First-principles data

crystal & space group & system & method & remark & result & observed \\
\hline
ZnSnBi$_2$ & Pmmn & +2% [001] uniaxial strain, lateral dimensions fixed & DFT-PBEsol & - & density of states within about 0.2 eV of the Fermi energy 0.479 states/eV per atom; E$_{strained}$ − E$_{unstrained}$ 2.532 meV per atom; tension-positive uniaxial stress 1.451 GPa & - \\
CuC$_2$N$_3$ & Cmcm & +1% axial strain in the [001] direction & HSE06+D3 & doubtful & orientationally averaged effective hole mass (harmonic average) 1.010 mₑ & - \\
Ag$_2$GeSTe$_2$ & Cmc2$_1$ & +1.6% [100] uniaxial strain, lateral dimensions fixed & DFT-PBEsol & - & E$_{strained}$ − E$_{unstrained}$ 1.378 meV per atom; tension-positive uniaxial stress 1.091 GPa & - \\
C$_{18}$Br$_6$ & Fdd2 & - & r²SCAN+D3(BJ) & - & V/N 19.3 Å^3/atom & volume = 19.28 Å³/atom (150 K, diffraction) \\
Mn$_2$CoMg & F$\bar{4}$3m & - & DFT-r2SCAN & not the ground state & density of states within about 0.2 eV of the Fermi energy 1.094 states/eV per atom; mean Fermi speed 2.341 10⁵ m/s; spin polarization P close to the Fermi level -65.93 %; largest atomic spin magnetic moment 3.646 μ_B & - \\
Li$_7$Cu & C2/m & - & DFT-r2SCAN & - & ρ$_{calc}$ 1.277 g/cc; average nearest-neighbor distance 2.750 Å; b-axis length 2.974 Å; lattice parameter c 10.05 Å; angle β between the conventional lattice vectors a and c 104.5 degrees; shortest Cu–X distance (X any atom) 2.586 Å & - \\
Co5Al3 & Cmmm & - & SevenNet-l3i5 (machine-learned potential) & - & bulk modulus 207 GPa & - \\
V$_5$Ir & Cmmm & pressure: 6 GPa & DFT-r2SCAN & - & reflectance at 589 nm 62.67 %; 589 nm refractive index 3.481; k at 589 nm 4.150; 193 nm refractive index 1.064; k at 193 nm 2.615 & - \\
Ba$_2$Ge$_2$AsP$_3$ & C2 & -0.8% axial strain in the [001] direction & M11 & - & theoretical smallest direct gap 5.210 eV & - \\
Hf$_2$Cu$_2$GaSiAs$_2$ & P$\bar{4}$m2 & - & HISS & - & density of states within about 0.2 eV of the Fermi energy 0.161 states/eV per atom & - \\
Cu$_2$HgSnS$_4$ & I$\bar{4}$2m & -2% (001) biaxial strain & DFT-HSE06 & - & theoretical smallest direct gap 0.831 eV & unstrained Cu2HgSnS4 (I-42m): band gap = 0.9 eV (powder, diffuse reflectance) \\
TaNbPd$_4$ & Cmmm & +2% (001) biaxial strain & DFT-PBEsol & - & V/N 16.0 Å^3/atom & - \\
SrMnIn3 & Pm-3m & - & DFT-HSE06 & - & largest atomic spin magnetic moment 3.772 μ_B & - \\
ScTi$_3$P$_2$ & I4mm & - & DFT-r2SCAN & - & elastic constant C$_{33}$ 292.2 GPa; elastic constant C$_{44}$ 94.31 GPa; Poisson's ratio (Hill) 0.246; v$_L$ (polycrystal) 7.495 km/s; speed of sound (shear waves, polycrystal) 4.351 km/s; Debye temperature derived from elastic moduli 575.1 K & - \\
Ni$_2$Pd$_2$In$_5$Bi & P3m1 & - & DFT-PBEsol & - & heat of formation -0.25 eV/atom & - \\
Pt$_{12}$AlSi$_3$ & P4/mmm & - & HSE12 & - & theoretical band gap 0.00 eV & - \\
Ta$_2$Pd$_2$AlIn & P$\bar{4}$m2 & - & HISS & doubtful & orientationally averaged effective hole mass (harmonic average) 0.165 mₑ & - \\
C$_9$H$_3$I$_2$NO$_2$S & C2/c & - & r²SCAN+D3(BJ) & - & average distance from the I site to the atoms in its nearest-neighbour shell 2.100 Å & - \\
KH$_2$I & P2$_1$/m & - & rev-vdW-DF2 & doubtful & lattice parameter c 10.28 Å; angle β between the conventional lattice vectors a and c 96.00 degrees; average distance from the K site to its 2 nearest neighbors 2.966 Å & - \\
KSmO$_2$ & R$\bar{3}$m & - & PBEsol+SOC & - & density of states within about 0.2 eV of the Fermi energy 1.555 states/eV per atom; largest atomic spin magnetic moment 4.978 μ_B; maximum absolute local orbital moment 1.845 μ_B & - \\
V$_2$MoCoIr$_2$Si$_3$ & Amm2 & - & r²SCAN-L & - & density of states within about 0.2 eV of the Fermi energy 0.777 states/eV per atom; spin polarization P close to the Fermi level 22.30 %; largest atomic spin magnetic moment 1.253 μ_B & - \\
NpSb$_2$ & P4/nmm & - & DFT (LDA) & not the ground state & theoretical band gap 0.00 eV & - \\
CoPd$_3$Fe$_3$ & R3m & - & EAM (force field) & - & bulk modulus 168 GPa & - \\
Ge$_3$Sc$_2$Se$_3$Te$_3$ & R3m & - & rev-vdW-DF2 & - & density of states within about 0.4 eV of the Fermi energy 0.248 states/eV per atom & - \\